First-principles data

CoBiVO5 (space group P-1); r2SCAN; net magnetic moment μ 0.38 Bohr magnetons per atom
tetrataenite (NiFe); r2SCAN; net magnetic moment μ 1.73 Bohr magnetons per atom; vs lab value: Fe0.5Ni0.5 (alloy, Fm-3m): saturation moment per atom 1.69 μB (experimental value quoted from Swartzendruber et al.)
K2CoSe2 (space group Ibam), spins ferromagnetic; RPBE; net magnetic moment μ 0.60 Bohr magnetons per atom
tetragonal manganese monoselenide (space group I-4m2), (110) in-plane biaxial strain of +2%, no out-of-plane cell relaxation; HSE06; net magnetic moment μ 0.00 Bohr magnetons per atom
rhombohedral bismuth iron oxide, (0001) in-plane biaxial strain of +3.6%, no out-of-plane cell relaxation; mBJ; net magnetic moment μ 0.00 Bohr magnetons per atom; vs lab value: BiFeO3 (perovskite): saturation moment per atom 0.01 μB (in a saturating field, 5 K, weak ferromagnetism of canted antiferromagnet, epitaxial film, SQUID magnetometry)
orthorhombic rubidium manganese thallium fluoride RbMnTlF<sub>6</sub> (space group Imma); PBE+U; net magnetic moment μ 0.00 Bohr magnetons per atom
iron(III) oxychloride, atomically thin sheet; PBE (remark: not the ground state); net magnetic moment μ 1.33 Bohr magnetons per atom
tetragonal strontium calcium iron oxide SrCaFe<sub>2</sub>O<sub>6</sub> (space group P4/mmm); revPBE; net magnetic moment μ 0.73 Bohr magnetons per atom
tetragonal palladium cobalt fluoride Pd<sub>2</sub>CoF<sub>6</sub> (space group P4<sub>2</sub>/mnm); PBE+U; net magnetic moment μ 0.11 Bohr magnetons per atom
tetragonal europium iridium boride EuIr<sub>4</sub>B<sub>4</sub> (space group P4<sub>2</sub>/n); PBE+U; net magnetic moment μ 0.77 Bohr magnetons per atom
spinel cadmium thiochromite, (001) in-plane biaxial strain of +1%, no out-of-plane cell relaxation; PBE; net magnetic moment μ 0.86 Bohr magnetons per atom; vs lab value: CdCr2S4 (spinel, Fd-3m): saturation moment per atom 0.793 μB (single crystal, 4.2 K, vapor transport grown)
Co2Cr3O8 (space group P63mc); PBE+U; net magnetic moment μ 0.31 Bohr magnetons per atom
trigonal Ag-Co-Al compound Ag<sub>2</sub>CoAl (space group P3m1), at 2.5 GPa; LDA (VWN); net magnetic moment μ 0.26 Bohr magnetons per atom
CuCoAl2 (space group Fm-3m), on the lattice of IrCoAl2; PBEsol; net magnetic moment μ 0.00 Bohr magnetons per atom
rhombohedral Ru-Co-Ni-Al compound RuCoNi<sub>2</sub>Al<sub>4</sub> (space group R-3m), (0001) biaxial strain, ε = -0.8%; revPBE; net magnetic moment μ 0.15 Bohr magnetons per atom
LiCrGe2O6 (space group C2/c); PBE+U; net magnetic moment μ 0.30 Bohr magnetons per atom
rhombohedral chromium tantalum carbide CrTaC<sub>2</sub> (space group R-3m), AFM, alternating (11-20) planes; PBEsol; net magnetic moment μ 0.00 Bohr magnetons per atom
tetragonal samarium aluminum germanide SmAlGe (space group I4<sub>1</sub>md); PBE; net magnetic moment μ 1.94 Bohr magnetons per atom
orthorhombic manganese monotelluride (space group Cmc2<sub>1</sub>), -0.75% uniaxial strain parallel to [010]; PBEsol; net magnetic moment μ 0.00 Bohr magnetons per atom
monoclinic lanthanum manganese iron oxide La<sub>2</sub>MnFeO<sub>6</sub> (space group P2<sub>1</sub>/c); r2SCAN; net magnetic moment μ 0.00 Bohr magnetons per atom
tetragonal gadolinium nickel aluminum oxide Gd<sub>2</sub>NiAlO<sub>6</sub> (space group P4/mmm), at 4.5 GPa; PBE (remark: doubtful); net magnetic moment μ 1.44 Bohr magnetons per atom
tetragonal Mn-Fe-Pt compound MnFePt<sub>6</sub> (space group P4/mmm), (001) biaxial strain, ε = +3%; PBE; net magnetic moment μ 1.11 Bohr magnetons per atom
VPtTe4 (space group P2/m), +1.5% biaxial strain in the (100) plane; LDA; net magnetic moment μ 0.27 Bohr magnetons per atom
cubic perovskite CaFeO3 (space group Pm-3m); LDA; net magnetic moment μ 0.62 Bohr magnetons per atom